Computed values

AM05 predicts that ordered Ga0.75Al0.25Sb0.25As0.75 (Cm, monoclinic) has an average electron effective mass of 0.04 m_0.

GGA-PBEsol predicts that HfZrVN3 (Imm2, orthorhombic) has an average volume per atom of 11 Å³/atom.

GGA-PBE predicts that In2GaSb3 (P3m1, trigonal) (remark: doubtful) has an isotropic shear modulus μ (Hill approximation) of 20.40 GPa, an E_VRH of 52.04 GPa, a C11 of 68.91 GPa, a C12 of 22.31 GPa, a C13 of 23.62 GPa and a C33 of 70.81 GPa.

PBE+U predicts that La3Al5MnO14 (P321) has a cell length a of 8.158 angstrom and a c-axis lattice parameter of 5.015 angstrom.

PET-OMat-S (machine-learned potential) predicts that YSc3InN5 (Cm, monoclinic) has a formation energy per atom of -1.4 eV atom⁻¹.

GGA-PBEsol gives AuCuSn2 (P-31m, trigonal) (-1.2% axial strain in the [1-100] direction) a cell length a of 7.308 angstrom, a c-axis lattice parameter of 5.247 angstrom, a theoretical density of 10.12 g/cm³, a nearest-neighbor distance averaged over all atoms of 2.683 angstrom, a shortest Sn–neighbor distance in the first coordination shell of 2.738 angstrom and a distance from tin to the furthest atom in its first coordination sphere of 2.830 angstrom.

PBE+D3(BJ) gives Pt3S2Se4 (P-3m1) a calculated band gap Eg of 0.0 eV.

MACE-MPA-0 (machine-learned potential) gives alpha-Al2O3 (R-3c, rhombohedral) (-2.4% (0001) biaxial strain) an average volume per atom of 8 Å³/atom. Experimentally, unstrained Al2O3 (R-3c) has a volume of 8.47 Å³/atom (diffraction).

GGA-PBEsol predicts that ordered Sn0.5Si0.5C (P3m1, trigonal) has an average electron effective mass of 0.33 m_0.

GGA-PBE gives ordered Ba0.5Ca0.5HfO3 (P4/mmm, tetragonal) a cell length a of 4.151 angstrom, a c-axis lattice parameter of 8.300 angstrom, a theoretical density of 7.320 g/cm³ and a nearest-neighbor distance averaged over all atoms of 2.231 angstrom.

r2SCAN+D3(BJ)-ATM+SOC predicts that GaAl2Sb3 (P3m1) (+1.6% biaxial strain in the (10-10) plane) has a calculated direct gap Eg,dir of 0.612 eV.

rev-vdW-DF2 predicts that ordered GeS0.25Se0.75 (Pm, monoclinic) (remark: doubtful: the k-points may have missed a band edge, or a crossing of bands) has an average electron effective mass of 0.23 m_0.